Computed values

Formula & Space group & System & Method & Remark & Result & experiment \\
\hline
trigonal ordered ScIn0.5Ga0.5O3 & P-3m1, #164 & +1.5% uniaxial strain along [0001] & SevenNet-l3i5 (machine-learned potential) & - & atomic volume 13 Å³ per atom & - \\
Mo3ReS6Se2 & P3m1 & +1.5% biaxial strain in the (0001) plane & PBE+D3(BJ) & - & lattice parameter a 3.208 angstrom; unit cell dimension c 24.25 angstrom; ρ 6.333 g cm⁻³; avg. NN distance r_NN 2.426 angstrom; smallest first-neighbour distance of sulfur 2.369 angstrom; maximum distance from S to its first-shell neighbors 2.414 angstrom & - \\
orthorhombic ordered AlP0.25Sb0.5As0.25 & Pmm2, #25 & at 2 GPa & GGA-PBEsol & - & maximum distance from Al to its first-shell neighbors 2.605 angstrom; ΔV/V_0 -2.874 % & - \\
orthorhombic ZrTi2N3 & Immm, #71 & - & LDA & - & density of states N(E) averaged over approximately E_F ± 0.2 eV 0.422 states/eV per atom & - \\
tetragonal LaMn4Zn8 & I4/mmm, #139 & on the lattice of LaMn4Al8 & GGA-PBE & - & density of states N(E) averaged over approximately E_F ± 0.4 eV 0.864 states/eV per atom; spin polarization near E_F -38.19 %; maximum local spin moment 2.789 μB & - \\
monoclinic PtPdSe4 & P21/c, #14 & -2% uniaxial strain along [001] & WC & - & calculated E_g (direct) 0.506 eV & - \\
SnSSe & - & sheet & PBE+rVV10L & - & lowest optical-branch frequency at the BZ center (negative for an imaginary mode) 131.2 cm^-1 & - \\
NbZrS2Te2 & - & isolated sheet & r²SCAN & - & density of states N(E) averaged over approximately E_F ± 0.2 eV 0.562 states/eV per atom & - \\
Sn3N4 & I-43d & at 20 GPa & GGA-PBEsol & - & lattice parameter a 6.800 angstrom; ρ 8.708 g cm⁻³; avg. NN distance r_NN 2.075 angstrom & Sn3N4 (γ, spinel, Fd-3m) at ambient pressure: density = 7.42 g/cm³ \\
Fe2CoPt & Pmmm & - & GGA-PBEsol & - & ρ 12.48 g cm⁻³; avg. NN distance r_NN 2.495 angstrom; lattice parameter a 2.637 angstrom; unit cell dimension b 3.519 angstrom; unit cell dimension c 5.244 angstrom; mean Pt-site bond distance (CN = 12) 2.617 angstrom & - \\
simple cubic arsenic & - & - & r²SCAN & - & atomic volume 20 Å³ per atom & As (R-3m): volume = 21.52 Å³/atom (299 K, diffraction) \\
tetragonal ordered Ti0.5Zr0.5O2 & P-4m2, #115 & - & SevenNet-0 (machine-learned potential) & - & E_f -3.1 eV/atom & ZrTiO4 (orthorhombic alpha-PbO2 type, disordered, Pbcn): formation enthalpy = -2015 kJ/mol (powder, 298 K, oxide-melt solution calorimetry with tabulated oxide enthalpies) \\
TaVB2 & R-3m & on the lattice of TaVC2 & GGA-PBE & - & avg. NN distance r_NN 2.139 angstrom; mean B-site bond distance (CN = 6) 2.169 angstrom & - \\
monoclinic Al7Ga2P3As6 & Cm, #8 & -4.5% uniaxial strain along [100], other dimensions held & PET-OMAD-S (machine-learned potential) & - & energy difference ΔE with respect to the unstrained lattice 19.08 meV per atom; uniaxial stress (tension positive) -6.305 GPa & - \\
Al2PAs & R3m & +2.4% biaxial strain in the (0001) plane, other dimensions held & GGA-PBEsol & - & lowest optical-branch frequency at the BZ center (negative for an imaginary mode) 89.83 cm^-1; mean electronic dielectric constant ε_∞ 9.111 & - \\
CoFePBr & - & sheet & GGA-PBEsol & - & avg. NN distance r_NN 2.183 angstrom; out-of-plane distance between the outermost atoms 2.593 angstrom; lattice parameter a 3.585 angstrom; unit cell dimension b 3.662 angstrom; mean Co-site bond distance (CN = 8) 2.399 angstrom & - \\
trigonal ordered In0.5Al0.5P0.25Sb0.75 & P3m1, #156 & - & GGA-PBEsol & - & atomic volume 30 Å³ per atom & - \\
monoclinic ordered Sc0.875In0.125N & C2/m, #12 & -0.5% biaxial strain in the (010) plane & GGA-PBE & - & atomic volume 12 Å³ per atom & - \\
monoclinic MgCu3O4 & Pm, #6 & - & SevenNet-l3i5 (machine-learned potential) & - & shear modulus (VRH average) 15.19 GPa; VRH-averaged elastic modulus E 43.13 GPa & - \\
ZrS2 & P42/nmc & - & r²SCAN & doubtful & mean electronic dielectric constant ε_∞ 11.97 & ZrS2 (CdI2 type, P-3m1): electronic permittivity = 9.23 (in the basal plane, 298 K, infrared reflectance) \\
modified spinel magnesium orthosilicate & - & +1% uniaxial strain along [001], other dimensions held & GGA-PBEsol & - & energy difference ΔE with respect to the unstrained lattice 0.623 meV per atom; uniaxial stress (tension positive) 2.498 GPa & - \\
monoclinic In2Ga2NAs3 & Pm, #6 & +1% biaxial strain in the (100) plane & PET-MAD-S 1.6 (machine-learned potential) & - & atomic volume 22 Å³ per atom & - \\
Fe3Al2O6 & Pnnm & - & r²SCAN & - & magnetic moment per atom 0.0 μ_B/atom & - \\
RhCuAl2 & P4mm & - & PET-OMat-S (machine-learned potential) & - & E_f -0.5 eV/atom & - \\